Computed values

crystal & space group & theory & result & observed \\
\hline
Ca2ZnAs2 & Pm & HSE06 hybrid DFT & theoretical least direct gap 0.59 eV & - \\
rutile HfO2 & P42/mnm & HSE06 hybrid DFT & theoretical least direct gap 5.63 eV & HfO2 (phase not stated): smallest direct gap 5.9 eV \\
ZrCuSiAs-type LaZnAsO & - & HSE06 hybrid DFT & theoretical least direct gap 1.35 eV; density 6.41 g/cm³; energy above competing phases -119 meV/atom & band gap 1.5 eV (tetragonal ZrCuSiAs-type, quoted from earlier work) \\
YHfONS & P3m1, No. 156 & HSE06 hybrid DFT & theoretical least direct gap 3.65 eV; theoretical band gap with spin-orbit coupling 2.75 eV & - \\
TiPtSi & F-43m, No. 216 & HSE06 hybrid DFT & theoretical least direct gap 2.67 eV & - \\
CsLiGa2Se2Cl4 & P1, No. 1 & HSE06 hybrid DFT & theoretical least direct gap 4.27 eV; theoretical band gap with spin-orbit coupling 4.15 eV; density 3.21 g/cm³; energy above competing phases 25 meV/atom & - \\
Ca4SbBr5 & P2/m, No. 10 & HSE06 hybrid DFT & theoretical least direct gap 2.08 eV & - \\
FeRhO2(OH)2 & R3m, No. 160 & HSE06 hybrid DFT & theoretical least direct gap 2.47 eV & - \\
LaCo4Sn3Sb9 & R3, No. 146 & HSE06 hybrid DFT & theoretical least direct gap 0.76 eV & - \\
K2BiTaO6 & Fm-3m, No. 225 & HSE06 hybrid DFT & theoretical least direct gap 2.38 eV; density 7.01 g/cm³; energy above competing phases 44 meV/atom & - \\
RbGaSi7P2 & Pm, No. 6 & HSE06 hybrid DFT & theoretical least direct gap 1.10 eV; density 2.90 g/cm³; energy above competing phases 34 meV/atom & - \\
wurtzite MnO & P63mc, No. 186 & HSE06 hybrid DFT & theoretical least direct gap 1.99 eV & - \\